mBEEF run on ZnAl2Te4 [P-42m] finished: calculated smallest direct gap = 2.149 eV
HSE06+D3 run on C₆H₁₄N₂ [P2₁/c], +2.25% biaxial strain in the (001) plane finished: longest distance from C to its first shell of neighbours = 1.105 Å
PBEsol+DMFT run on infinite-layer SrCuO₂, -3.6% biaxial strain in the (100) plane finished: largest lasting moment of a d shell in the paramagnet = 0.170 μB, largest instantaneous moment of a d shell = 0.757 μB, mass enhancement of the quasiparticles = 1.657
r²SCAN run on LaCrCl₂F₄ [I4/mmm], no spin finished: energy relative to the ferromagnetic start = 3067 meV per Cr atom
SevenNet-l3i5 (machine-learned potential) run on SrMg₂V₂O₈ [R3m] finished: volume = 13.0 Å³ per atom
rev-vdW-DF2 run on CoZr₄N₅ [I4/m], spins ferromagnetic finished: density of states within about 0.4 eV of the Fermi level = 0.322 states/eV per atom, spin polarisation near the Fermi level = -16.91 %, largest spin moment on one atom = 2.034 μB
PBEsol run on Ir₄Rh₅Ni [P4/mmm] finished: density of states within about 0.2 eV of the Fermi level = 1.218 states/eV per atom
HSE06 run on Ti₃NbSiC₂ [Cmcm] finished: calculated band gap = 0.00 eV
r²SCAN run on CsRbMgPb [Ama2] finished: density = 3.993 g/cm³, mean distance to the nearest neighbour = 3.432 Å, lattice constant a = 6.878 Å, lattice constant b = 9.111 Å, lattice constant c = 11.94 Å, mean distance from the Rb site to its 15 nearest neighbours = 4.350 Å
PBEsol run on In₂Ga₅P₅Sb₂ [R3m] finished: volume = 23.9 Å³ per atom
HSE06+D3 run on Mo3S4Se2 [Cm], -1.5% biaxial strain in the (001) plane finished: calculated band gap = 1.46 eV
r²SCAN run on MgFePdPt [Pmma], Pmma order with 100% unlike pairs finished: density = 10.76 g/cm³, mean distance to the nearest neighbour = 2.674 Å
PBEsol run on HgMgSeTe [Pmn2₁] finished: energy of formation = -0.61 eV per atom
PBEsol run on SrMoFeP₂ [I4̄m2], spins up-up-down finished: density of states within about 0.4 eV of the Fermi level = 0.715 states/eV per atom, spin polarisation near the Fermi level = -7.50 %, largest spin moment on one atom = 1.738 μB
HSE03 run on hexagonal gadolinium oxysulfide, +1.5% biaxial strain in the (11-20) plane finished: net moment = 2.80 μB per atom
vdW-DF run on NbW₂S₅Te [Cm], -1.5% biaxial strain in the (010) plane finished: calculated band gap = 0.00 eV
HSE06 run on Pt5CdSi [P4/mmm] finished: bulk modulus = 210 GPa
PET-OMAD-S (machine-learned potential) run on Ca5Ag4Al [P4/mmm] finished: elastic constant C44 = 27.11 GPa, Poisson's ratio (Hill average) = 0.287, longitudinal speed of sound in a polycrystal = 3.855 km/s, transverse speed of sound in a polycrystal = 2.108 km/s, elastic Debye temperature = 241.7 K
MACE-MPA-0 (machine-learned potential) run on VCoFe [P4/nmm] finished: bulk modulus = 189 GPa
HSE06 run on LiCu₂AgZrSe₄ [P4̄2m], +3% shear strain between [001] and [100] finished: calculated band gap = 2.44 eV
PET-MAD-S 1.6+D3(BJ) (machine-learned potential) run on ordered Mg₀.₅Zn₀.₅Se [P6̄m2], +3% uniaxial strain along [0001] finished: lowest optical phonon at the zone centre (negative if imaginary) = -123.8 cm⁻¹
r2SCAN+rVV10 run on CoRuBr₆ [C2/m] finished: density of states within about 0.2 eV of the Fermi level = 0.210 states/eV per atom, spin polarisation near the Fermi level = 26.66 %, largest spin moment on one atom = 2.520 μB
r²SCAN run on CrRu₃ [Pmm2] finished: volume = 13.1 Å³ per atom
r²SCAN run on MgBi₂O₆ [P3̄1m] (remark: doubtful: two programs disagree under PBEsol) finished: calculated band gap = 0.77 eV [observed: MgBi2O6 (phase not stated): band gap 1.8 eV (approximate, n-type conductor)]
r2SCAN+D3(BJ) run on C₂As₂O₆S₂ [C2/c], at 6 GPa (remark: doubtful) finished: mean electron mass = 2.46 electron masses
PBEsol run on W₂Ru₇Co [P3m1], +2.25% shear strain between [1-100] and [0001] finished: mean distance to the nearest neighbour = 2.595 Å, shortest distance from Ru to its first shell of neighbours = 2.521 Å, longest distance from Ru to its first shell of neighbours = 2.766 Å
HSE06 run on delafossite AgAlO2 [R-3m], -2.4% uniaxial strain along [1-100], other dimensions held finished: mean distance to the nearest neighbour = 1.941 Å, shortest distance from Al to its first shell of neighbours = 1.890 Å, longest distance from Al to its first shell of neighbours = 1.916 Å
r²SCAN run on Y4TiSb5 [I4/m] finished: volume = 28.2 Å³ per atom
PBEsol run on cadmium selenide [P6₃/mmc] finished: volume = 22.7 Å³ per atom [observed: CdSe (P63mc): volume 28.05 Å³/atom (diffraction)]
PET-MAD-S 1.6 (machine-learned potential) run on AgGeBi₂Te₄ [P2/m], at 2 GPa finished: volume = 28.8 Å³ per atom
PBEsol run on TiNbV2N4 [P4/mmm], on the lattice of ZrNbV2N4 finished: net moment = 0.09 μB per atom
MACE-MPA-0 (machine-learned potential) run on BaMgZn₅P₂ [P4/mmm] finished: bulk modulus = 52 GPa